First-principles data

## YSn (Cmcm), compare: elements
DFT-PBEsol results
PBEsol band gap: 0.00 eV

## Sn3Ru5Mg2 (C2/m, No. 12), compare: mixture
DFT-PBEsol results
PBEsol band gap: 0.00 eV

## Ta2CN2 (P-3m1, No. 164), compare: mixture
DFT-PBEsol results
PBEsol band gap: 0.58 eV

## delafossite CuNdO2, compare: mixture
DFT-PBEsol results
remark: 4f levels left out
PBEsol band gap: 2.25 eV
measured: optical gap 3.14 eV (powder)

## Mo3Li4Cs2O12 (P1, No. 1), compare: elements
DFT-PBEsol results
PBEsol band gap: 4.53 eV

## CoTiO5H3 (P1, No. 1), compare: mixture
DFT-PBEsol results
PBEsol band gap: 1.09 eV